ZnSiN2 (space group P3m1) by PBE (remark: doubtful) => static dielectric constant 11.0
ordered Mg$_{0.8}$Zn$_{0.2}$O (space group #166), nitrogen substitutional on oxygen (N$_\text{O}$) (site 3 of 3), 1/20 substitution by PBEsol => substitution energy 5.03 eV
TaNbAsP (space group Imm2), (010) surface, 6.8 Å film by PBEsol => mean distance to the nearest neighbour 2.498 Å, distance between the film's outermost nuclei 5.577 Å, shortest distance between two atoms 2.462 Å
chalcopyrite GaCuSe$_2$ (space group #122) by GLLB-SC => computed band gap 0.97 eV; vs lab value: band gap = 1.69 eV (single crystal)
vacancy-ordered double perovskite Rb2SnBr6 (space group Fm-3m), (111) surface, 6.1 Å film by PBEsol => ionization energy 6.38 eV
NbTiSi$_2$ (space group #65) by PBEsol => computed band gap 0.00 eV
graphite (C) (space group P63/mmc) by rev-vdW-DF2 => lattice constant a 2.466 Å, lattice constant c 6.582 Å; vs lab value: a = 2.47, c = 6.724 Å (2H graphite, X-ray powder diffraction)
MoP$_4$ (space group #15) by PBE => density of states within about 0.2 eV of the Fermi level 0.079 states/eV per atom
BiSbSe$_2$Br$_2$ (space group #11), sulfur substitutional on selenium (S$_\text{Se}$) (next to 3 Sb), 1/8 substitution by r²SCAN+D3(BJ) (remark: doubtful: it includes the strain energy of another functional's geometry) => substitution energy -0.13 eV
Al$_6$InZn$_3$ (space group #1) by PBEsol (remark: doubtful: the cell and its end members may not have kept one structure) => energy of mixing from Zn2Al3 and In2Al3 in the C2/m structure 25.44 meV/atom
LaB$_{12}$(001) surface (space group #225), 11.4 Å thick film by PBE => density of states within about 0.2 eV of the Fermi level 0.218 states/eV per atom
clinopyroxene MgGeO$_3$(001) surface, 5.1 Å thick film by PBE0@PBE => computed smallest direct gap 5.480 eV; vs lab value: bulk MgGeO3 (Pbca): optical gap = 5.68 eV (polycrystal, 295 K, diffuse reflectance)
CuAu-ordered In$_{0.5}$Ga$_{0.5}$P (space group #115) by GFN1-xTB (tight binding) => volume 24.1 Å³ per atom
ReVMo$_2$S$_8$ (space group #25) by rev-vdW-DF2 => density of states within about 0.4 eV of the Fermi level 0.428 states/eV per atom
AuCoSi$_4$ (space group #166) by PBE => formation energy -0.11 eV per atom
Sn$_2$Ag (space group #225), neutral tin vacancy defect (v$_\text{Sn}$), 24-atom host supercell by PBE => mean outward shift of the defect site's first shell of neighbours -0.009 Å, largest shift of a host atom 0.103 Å